SnGe (R3m, No. 160); PET-MAD-S 1.6 (machine-learned potential); volume: 29.2 Å³ per atom
W2Mo2S5Se3, isolated sheet, uniaxially strained in-plane by +3.6%, normal to a shortest lattice vector, remaining dimensions unchanged; MS2; hole mass (harmonic mean over directions): 1.974 m_e
Cd2SSe (P3m1, No. 156); PW91; volume: 27.9 Å³ per atom
Rb2PtC2 (P-3m1, No. 164); HSE06; computed band gap: 1.78 eV
Pd2GeSi (P21/m), on the lattice of Ni2GeSi; PBEsol; mean distance to the nearest neighbour: 2.344 Å; mean distance from the Pd site to its 10 nearest neighbours: 2.509 Å
CsNSe (Amm2, No. 38); r2SCAN (remark: without LO-TO splitting); top optical phonon: 872 cm⁻¹
MoN (molybdenum mononitride) (P6_3/mmc, No. 194), under uniaxial strain of +0.8% in the [0001] direction; MACE-MPA-0 (machine-learned potential); volume: 10.0 Å³ per atom [measured: unstrained MoN (P63mc): volume = 10.01 Å³/atom (diffraction)]
Mn2FeZnC (P4/mmm, No. 123), under uniaxial strain of +1.6% in the [001] direction; MACE-MPA-0 (machine-learned potential); energy relative to the unstrained cell: 2.655 meV/atom; uniaxial stress, positive in tension: 4.594 GPa
ScAlO3 (R32), at 4 GPa; rigid-ion Morse (force field); volume: 9.9 Å³ per atom [measured: ScAlO3 (Pnma) at ambient pressure: volume = 9.30 Å³/atom (diffraction)]
Cs2RbGaF6 (Fm-3m, No. 225); PBE; Poisson's ratio (Hill average): 0.319; longitudinal speed of sound in a polycrystal: 3.407 km/s; transverse speed of sound in a polycrystal: 1.756 km/s; elastic Debye temperature: 214.1 K
Al2PAs (P3m1, No. 156); HSE06; computed band gap: 2.46 eV
hexagonal diamond (carbon), +2% equibiaxial strain in (0001), other strain components zero; PBEsol (remark: doubtful); energy relative to the unstrained cell: 17.30 meV/atom
WMoS4 (P-6m2, No. 187), under uniaxial strain of -1.2% in the [11-20] direction; PBE+D3(BJ); lattice constant c: 12.12 Å; density: 6.564 g/cm³; mean distance to the nearest neighbour: 2.397 Å; shortest distance from S to its first shell of neighbours: 2.393 Å; longest distance from S to its first shell of neighbours: 2.410 Å; mean transverse strain: 0.205 %
InGaS2, isolated sheet; PBE+D3(BJ) (remark: doubtful); ionization potential: 6.25 eV
KMnF3 (potassium manganese fluoride) (Imma, No. 74); PBE+U; net moment: 0.00 μB per atom
K3NaCrCl6 (R-3m), at 2 GPa; r2SCAN; net moment: 0.36 μB per atom